{"formula": "Ca2Ni2O5", "sg": "P4/mmm", "case": "+2.4% biaxial strain in the (110) plane", "xc": "DFT (r2SCAN)", "volume per atom [Å3/atom]": 11.4}
{"formula": "hexachlorobenzene", "sg": "P2_1/c", "case": "+0.5% equibiaxial strain in (100)", "xc": "rVV10", "volume per atom [Å3/atom]": 18.0}
{"formula": "Ba2PbSn2O7", "sg": "I4/mmm", "case": "at 10 GPa", "xc": "DFT (r2SCAN)", "volume per atom [Å3/atom]": 14.3}
{"formula": "CaPtGa6", "sg": "P4/mmm", "case": "-1% equibiaxial strain in (001)", "xc": "DFT (PBEsol)", "volume per atom [Å3/atom]": 18.7}
{"formula": "Cd5SSeTe3", "sg": "R3m", "case": "+3% equibiaxial strain in (0001)", "xc": "DFT (PBEsol)", "volume per atom [Å3/atom]": 32.1}
{"formula": "zirconium trisulfide", "sg": "Cmcm", "xc": "GFN1-xTB (tight binding)", "remark": "doubtful: it relaxed to a cell whose proportions differ from the given one's by over 8%", "volume per atom [Å3/atom]": 19.1}
{"formula": "ordered Zr0.5Ti0.5Te2", "sg": "P2/m", "case": "+1% uniaxial strain parallel to [001]", "xc": "r2SCAN+D3(BJ)", "volume per atom [Å3/atom]": 29.0}
{"formula": "Sr2RhCoSi2", "sg": "P-4m2", "case": "+3.6% biaxial strain in the (001) plane", "xc": "DFT (r2SCAN)", "volume per atom [Å3/atom]": 24.7}
{"formula": "NbSi7C8", "sg": "P3m1", "xc": "revTPSS", "volume per atom [Å3/atom]": 10.8}
{"formula": "Al2O3", "sg": "C2/m", "xc": "rigid-ion Morse (force field)", "volume per atom [Å3/atom]": 8.6, "experimental value": "Al2O3 (R-3c): volume 8.50 Å³/atom (diffraction)"}
{"formula": "Cd2Hg2STe3", "sg": "P3m1", "case": "+1% equibiaxial strain in (0001)", "xc": "DFT (r2SCAN)", "volume per atom [Å3/atom]": 33.3}
{"formula": "Ag2VPO6", "sg": "C2/m", "case": "-1% equibiaxial strain in (100)", "xc": "DFT (r2SCAN)", "volume per atom [Å3/atom]": 12.0, "experimental value": "unstrained Ag2VPO6 (C2/m): volume 12.33 Å³/atom (diffraction)"}
{"formula": "Y3ZnGa2", "sg": "I4/mmm", "case": "-3% equibiaxial strain in (001)", "xc": "DFT (r2SCAN)", "volume per atom [Å3/atom]": 22.1}
{"formula": "FeNi9Cu2", "sg": "P4/mmm", "xc": "DFT (r2SCAN)", "volume per atom [Å3/atom]": 10.8}
{"formula": "PoSe2", "sg": "R-3m", "xc": "DFT-LDA", "volume per atom [Å3/atom]": 27.2}
{"formula": "HfTi3Co2Au2", "sg": "Cm", "case": "at a pressure of 10 GPa", "xc": "DFT (r2SCAN)", "volume per atom [Å3/atom]": 14.9}